Computed values

- (0001) hexagonal MnAu$_{3}$ surface [#194], 4.7 Å thin film: DFT (r2SCAN) (remark: not the ground state) calculated band-gap energy 0.0 eV
- tetragonal CoIr$_{3}$Pt$_{4}$Si$_{4}$ [#121]: DFT (r2SCAN) calculated band-gap energy 0.0 eV
- tetragonal Nb$_{5}$Mn [#123]: hybrid DFT (HSE06) calculated band-gap energy 0.0 eV
- AgSn2Bi [Cmcm], (001) surface, 12.8 Å film: hybrid DFT (HSE06) calculated band-gap energy 0.0 eV
- ScPt2Si2 [P4/nmm], (100) surface, 7.7 Å film: hybrid DFT (HSE06) calculated band-gap energy 0.0 eV
- TaVGe [Pnma], (010) surface, 3.4 Å film: hybrid DFT (HSE06) calculated band-gap energy 0.0 eV
- Sc6GeS5 [C2/m], (010) surface, 11.0 Å film: HSE12s calculated band-gap energy 0.0 eV
- La3Y3PSb5 [P1]: TM calculated band-gap energy 0.0 eV
- orthorhombic MgZn$_{2}$O$_{3}$ [#31]: DFT (LDA) calculated band-gap energy 1.2 eV [experimental value: MgZn2O3 (alloy, P63mc): band gap = 3.99 eV (film, optical transmission)]
- FePt2Ni [I-4m2], (100) surface, 9.3 Å film: MS-B86bl calculated band-gap energy 0.0 eV
- (10$\bar{1}$0) rhombohedral CaScSe$_{2}$ surface [#166], 6.8 Å thin film: DFT-PBEsol calculated band-gap energy 0.0 eV
- monoclinic NbV$_{3}$O$_{10}$ [#6]: DSH calculated band-gap energy 4.2 eV